Simulation summary

1. Cu1 Ga1 S1 Te1 (I2_12_12_1): r2SCAN+rVV10 net moment 0.00 μB/atom
2. CrTeBr (Pmmn): r2SCAN+rVV10 (remark: the magnetic order is undecided) net moment 1.02 μB/atom
3. Na1 O6 Sb1 Sr3 (R-3c): r2SCAN+rVV10 net moment 0.00 μB/atom
4. Sb2 Tl1 Zn2 (I4cm): r²SCAN net moment 0.00 μB/atom
5. Ge3 O6 W1 (C2/c): r2SCAN+rVV10 net moment 0.00 μB/atom
6. Be2 Ca1 N2 (I4/mcm): r²SCAN net moment 0.00 μB/atom
7. Nd2ZnSi3 (Imm2): r²SCAN (remark: 4f moments left out) net moment 0.00 μB/atom
8. TmPdP (Pnma): r2SCAN+rVV10 (remark: 4f moments left out) net moment 0.00 μB/atom
9. lanthanum cobalt oxyphosphide (P4/nmm): r²SCAN (remark: the magnetic order is undecided) net moment 0.14 μB/atom; vs experimental value: saturation moment per atom 0.075 μB (1111-type tetragonal, powder, 5 K, SQUID dc magnetization)
10. Br6 Cu1 Er1 Li2 (C2): r2SCAN+rVV10 (remark: 4f moments left out) net moment 0.00 μB/atom
11. Cl1 K2 N2 (C2/m): vdW-DF3-opt2 (remark: the magnetic order is undecided) net moment 0.09 μB/atom
12. Tl2Se5 (C2/m): HSEsol net moment 0.00 μB/atom